BiAlH6 [Fm-3m]
functional: DFT-PBEsol
unit-cell parameter a: 7.686 Å
volumetric mass density: 3.541 g/cm3
mean NN distance: 1.797 Å

m-zirconium oxide
functional: DFT-r2SCAN
arithmetic mean of the Voigt and Reuss shear moduli: 91.92 GPa
Young's modulus (Voigt–Reuss–Hill average): 237.4 GPa
ν_VRH: 0.291
longitudinal sound velocity vl (polycrystalline): 7.350 km/s
speed of sound (shear waves, polycrystal): 3.989 km/s
measured: shear modulus 96.3 GPa (monoclinic, polycrystal, 298 K), Young's modulus 240 GPa (monoclinic, ceramic), Poisson's ratio 0.3 (monoclinic, ceramic); ZrO2 (phase not stated): longitudinal speed of sound 7020 m/s (ceramic, sample density 5.70 g/cm3), transverse speed of sound 3660 m/s (ceramic, sample density 5.70 g/cm3)

Al2NP [P3m1], +2.4% biaxial (10-10) strain at constant perpendicular cell length
functional: DFT-PBEsol
mean NN distance: 2.047 Å
d_min(N–first shell): 1.926 Å
longest N bond length in the first coordination shell: 2.097 Å

NbTaCN [P3m1], +0.5% isotropic strain within the (0001) plane
functional: PET-OMat-S (machine-learned potential)
strain energy: 1.032 meV/atom
half-trace of the in-plane stress tensor (compression negative): 2.944 GPa

ZrN [P63/mmc]
functional: PET-OMat-S (machine-learned potential)
C44: 112.6 GPa
ν_VRH: 0.249
longitudinal sound velocity vl (polycrystalline): 7.602 km/s
speed of sound (shear waves, polycrystal): 4.394 km/s
Debye temperature (elastic): 631.7 K
measured: ZrN (B1, Fm-3m): Debye temperature 515 K (calorimetric, computed per mole of metal atoms, not per mole of all atoms, low-temperature specific heat); ZrN (Fm-3m): Poisson's ratio 0.26

TiCo2Al [P4/mmm]
functional: DFT-PBE
average volume per atom: 12 Å³ per atom

Sb2Se2Te, freestanding sheet
functional: DFT-PBE
computed Eg (direct): 1.038 eV

ε-SnCu3 [Pmmn], +3.6% isotropic strain within the (001) plane
functional: DFT-PBEsol
longest Sn bond length in the first coordination shell: 2.822 Å
out-of-plane strain normal to (001): -4.504 %

ordered InSe0.25S0.75 [P1], +1.5% biaxial (001) strain at constant perpendicular cell length
functional: r²SCAN+D4
computed Eg (direct): 1.858 eV

InLaSrO4 [I4mm]
functional: DFT-r2SCAN
computed Eg (direct): 4.101 eV

magnesium silicon nitride [P3m1]
functional: PET-OMat-S+D3(BJ) (machine-learned potential)
arithmetic mean of the Voigt and Reuss shear moduli: 87.22 GPa
Young's modulus (Voigt–Reuss–Hill average): 220.7 GPa
C11: 293.4 GPa
C12: 104.5 GPa
C13: 69.42 GPa
C33: 337.8 GPa
measured: MgSiN2 (Pna21): shear modulus 113 GPa (powder), Young's modulus 281 GPa (powder)

GaSc3O6 [R3], pressurized to 5 GPa
functional: CHGNet 0.3.0 (machine-learned potential)
average volume per atom: 12 Å³ per atom

Ru8N5 [P4/mmm]
functional: DFT-PBEsol
volumetric mass density: 10.46 g/cm3
mean NN distance: 2.040 Å
unit-cell parameter a: 4.146 Å
lattice parameter c: 8.110 Å
average distance from the Ru site to its first coordination shell: 2.081 Å

Mn3GaN [Pm-3m], no spin
functional: DFT-PBE
unit-cell parameter a: 3.759 Å
volumetric mass density: 7.772 g/cm3
mean NN distance: 2.035 Å
measured: Mn3GaN (perovskite, Pm-3m): a = 3.898 Å

Al4As3Sb [Pmm2], -1.6% biaxial strain in the (100) plane
functional: GFN1-xTB (tight binding)
lowest zone-center optical phonon frequency (negative if imaginary): -33.28 cm⁻¹

ZnS [P3m1]
functional: HSE06@PBE
computed Eg (direct): 3.335 eV
measured: ZnS (β, zincblende, F-43m): band gap 3.84 eV